Computed values

At the PBE level, rhombohedral Mg2SnSiO6 (R3) (under biaxial strain of +2.25% in the (10-10) plane) shows a lattice constant c of 14.09 Å, a density of 4.555 g/cm³, a mean distance to the nearest neighbour of 1.906 Å, a shortest distance from Mg to its first shell of neighbours of 2.026 Å, a longest distance from Mg to its first shell of neighbours of 2.364 Å and a strain normal to the (10-10) plane of -1.264 %.
According to PET-OMat-S (machine-learned potential), NiGaSn (I4mm) has a volume of 18.1 Å³/atom.
At the PBEsol level, rhombohedral ordered In0.8Al0.2Sb (R3m) shows an energy of formation of -0.07 eV/atom.
At the LDA level, Ag2In2SSe3 (C2) (-2.25% uniaxial strain along [100], other dimensions held) shows an energy relative to the unstrained cell of 3.329 meV/atom and a uniaxial stress, positive in tension of -1.758 GPa.
According to GFN1-xTB (tight binding), monoclinic ordered Ga0.5Al0.5As (Cm) (P3m1-ordered) has an energy relative to the Pmn21 order of 1.089 meV/atom.
At the PET-OMat-S (machine-learned potential) level, LiY3Pd2Hg2 (R-3m) shows a volume of 24.6 Å³/atom.
According to PBEsol, antiperovskite Sc3InB (Pm-3m) (under an applied pressure of 6 GPa) has a volume of 18.7 Å³/atom. In experiments on Sc3InB (Pm-3m) at ambient pressure, the volume is 18.96 Å³/atom (diffraction).
According to rev-vdW-DF2, hexagonal SnTe (P6_3/mmc) has an energy relative to the Cmcm structure of 153.6 meV/atom.
At the SevenNet-0 (machine-learned potential) level, Ga4AlP5 (Cm) shows a volume of 20.9 Å³/atom.
According to PBE, rhombohedral ordered AlP0.6As0.4 (R3m) has a hole mass (harmonic mean over directions) of 0.301 m_e.
According to LDA, a freestanding sheet of TiSn2S6 (biaxially strained in plane by -1.5%) has an energy relative to the unstrained cell of 5.120 meV/atom and a mean in-plane stress, positive in tension of -1.484 N/m.
According to LDA, hexagonal WPb2 (P6_222) has a density of states within about 0.2 eV of the Fermi level of 0.711 states/eV per atom.
At the PBE level, hexagonal Mg2MnNi (P6_3cm) shows a largest spin moment on one atom of 3.520 μB.
At the PBE+D3(BJ) level, hexagonal NbWSe4 (P-6m2) (under biaxial strain of +3.6% in the (0001) plane) shows a volume of 21.6 Å³/atom.
According to HSE06, a freestanding sheet of ordered InSe0.5S0.5 (remark: doubtful) has an ionization energy of 6.63 eV.
At the PBEsol level, monoclinic Ge4HfSnO8 (P2/m) shows a mean electron mass of 0.58 m_e.
At the LDA level, trigonal Ta2NbP3 (P3m1) shows a calculated band gap of 0.00 eV.
At the rev-vdW-DF2 level, hexagonal MoSeTe (P-6m2) (remark: doubtful) shows a hole mass (harmonic mean over directions) of 0.919 m_e.
According to HSE06@PBE, tetragonal Pb2ZrSnO6 (P4mm) has a calculated smallest direct gap of 3.919 eV.
At the LDA level, tetragonal BaTiO3 (P4mm) shows a volume of 12.4 Å³/atom. When it is measured, the volume is 12.86 Å³/atom (diffraction).
According to PBEsol, Hf4AlSiC2 (Pm) (at 20 GPa) has a density of states within about 0.2 eV of the Fermi level of 0.256 states/eV per atom.
At the LDA level, hexagonal TaN (P-6m2) shows an energy of formation of -1.54 eV/atom. Measurements on TaN (hexagonal) find a formation enthalpy of -251 kJ/mol (298 K).
At the PBEsol level, orthorhombic Sr2CaF6 (Immm) (under an applied pressure of 15 GPa) shows a lowest optical phonon at the zone centre (negative if imaginary) of 120.2 cm⁻¹ and a mean electronic relative permittivity of 2.414.
At the r2SCAN level, wurtzite BP shows an elastic constant C33 of 481.3 GPa, an elastic constant C44 of 145.3 GPa, a Poisson's ratio (Hill average) of 0.116, a Vickers hardness (empirical estimate) of 26.56 GPa, a longitudinal speed of sound in a polycrystal of 11.66 km/s and a transverse speed of sound in a polycrystal of 7.682 km/s. Experiment gives BP (F-43m) a Poisson's ratio of 0.19. Experiment gives BP (sphalerite, F-43m) a microindentation hardness of 37 GPa (low-temperature form).
At the PBE level, Y2ScAlO6 (P-6m2) (+0.5% biaxial strain in the (0001) plane) shows a volume of 13.0 Å³/atom.
According to PET-MAD-S 1.6 (machine-learned potential), orthorhombic In8SeS4Te3 (Cmm2) (uniaxial strain ε = +0.75% along [001]) has a volume of 29.1 Å³/atom.
According to MACE-MPA-0 (machine-learned potential), La4CuAlO8 (C2/m) (+1.2% biaxial strain in the (010) plane) has a volume of 14.1 Å³/atom.
At the PBE level, Al4P2AsSb (Cm) shows a bulk modulus of 68 GPa.
According to r2SCAN0, SiSe2 (I-42d) has a calculated smallest direct gap of 3.964 eV.
At the PBE+D3(BJ) level, monoclinic ordered PtS0.5Se1.5 (Cm) (under biaxial strain of -1.6% in the (100) plane) (remark: doubtful) shows a density of states within about 0.2 eV of the Fermi level of 0.195 states/eV per atom.
According to PBE, trigonal TiC (P3m1) (under an applied pressure of 4.5 GPa) has a volume of 11.1 Å³/atom. Experiment gives TiC (Fm-3m) at ambient pressure a volume of 10.13 Å³/atom (diffraction).
At the PBE level, tetragonal ordered W0.75Mo0.25O3 (P4) (uniaxial strain ε = +2% along [001]) shows a calculated band gap of 0.77 eV.